DFT results

* anatase-type ZrO2, +1% strain applied along the [001] axis: PET-MAD-S 1.6 (machine-learned potential) volume 14.4 Å³/atom [observed: unstrained ZrO2 (P21/c): volume 11.88 Å³/atom (diffraction)]
* Zr2VRu3Si3 [Amm2]: DFT (PBEsol) length of lattice vector a 3.637 Å, lattice constant b 11.09 Å, unit-cell parameter c 6.616 Å, crystal density 7.725 g/cm^3, mean nearest-neighbour (NN) spacing 2.504 Å, min. Zr–1NN distance 2.728 Å
* Li2MnV3O8 [P6_3mc]: DFT (PBE) length of lattice vector a 5.763 Å, unit-cell parameter c 9.759 Å, crystal density 4.136 g/cm^3, mean nearest-neighbour (NN) spacing 1.921 Å
* Zr3TiN4 [R-3m], strained +1.8% in shear between [1-100] and [0001]: DFT (PBE) mean nearest-neighbour (NN) spacing 2.236 Å, min. Zr–1NN distance 2.264 Å, first-shell Zr bond distance (max.) 2.304 Å